Computed values

| crystal | space group | system | method | remark | result | experimental value |
|---|---|---|---|---|---|---|
| CaC2 | I4/mmm | -3.6% biaxial strain in the (110) plane | GGA-PBEsol | - | lowest zone-centre optic mode frequency (negative when imaginary) 186.9 1/cm; average high-frequency dielectric constant 4.458; long-wavelength index of refraction (isotropic average) 2.111 | unstrained CaC2 (I4/mmm): refractive index = 1.75 |
| CaNiO$_{3}$ | No. 221 | - | HSE | doubtful | lowest zone-centre optic mode frequency (negative when imaginary) 106.0 1/cm | - |
| Ba2OTe | P4/nmm | -1% biaxial strain in the (001) plane | r²SCAN | - | conduction-band effective mass 0.38 m_e | - |
| Mg$_{2}$CoAl | No. 194 | - | GGA-PBEsol | - | enthalpy of formation -0.1 eV per atom | - |
| C$_{4}$H$_{8}$I$_{4}$Sn | No. 114 | - | r2SCAN+D3(BJ) | - | volume per atom 19 A^3/atom | volume = 19.25 Å³/atom (298 K, diffraction) |
| K$_{2}$In | No. 191 | - | LAK | - | calculated band gap E$_{g}$ 0.0 eV | - |
| SrCaPd2O6 | Amm2 | -0.8% uniaxial strain along [010] | r²SCAN | - | volume per atom 12 A^3/atom | - |
| cubic BZO | No. 221 | ε$_{biax}$ = -2% in the (110) plane | TM | - | volume per atom 14 A^3/atom | unstrained BaZrO3 (Pm-3m): volume = 14.73 Å³/atom (diffraction) |
| Cs2CdSnTeSe3 | Cmm2 | - | SevenNet-l3i5 (machine-learned potential) | - | max. Γ phonon freq. (computed cell) 211.2 1/cm; ΔE relative to the Cm configuration 0.891 meV/atom | - |
| Ru$_{2}$CuNiAl$_{4}$ | No. 99 | - | HISS+SOC | - | volume per atom 13 A^3/atom | - |
| W$_{3}$TaB$_{4}$ | No. 38 | - | r²SCAN | - | volume per atom 11 A^3/atom | - |
| MnFe$_{2}$PtPd$_{2}$ | No. 12 | - | r²SCAN | - | magnetic moment 1.9 μB per atom | - |
| AlIn$_{2}$GaP$_{3}$Sb | No. 6 | ε$_{biax}$ = +1.6% in the (001) plane, all other strains zero | SevenNet-l3i5 (machine-learned potential) | - | energy relative to the unstrained structure 5.708 meV/atom; mean in-plane stress σ$_{∥}$ (positive = tensile) 2.150 GPa | - |
| CoPt5Cu4 | P4/mmm | - | GGA-PBEsol | - | enthalpy of formation -0.1 eV per atom | - |
| BaIrRhO$_{6}$ | No. 149 | under 2 GPa pressure | r²SCAN | - | volume per atom 15 A^3/atom | - |
| Cs$_{2}$NaTiCl$_{6}$ | No. 225 | - | GGA-PBEsol | - | volume per atom 27 A^3/atom | - |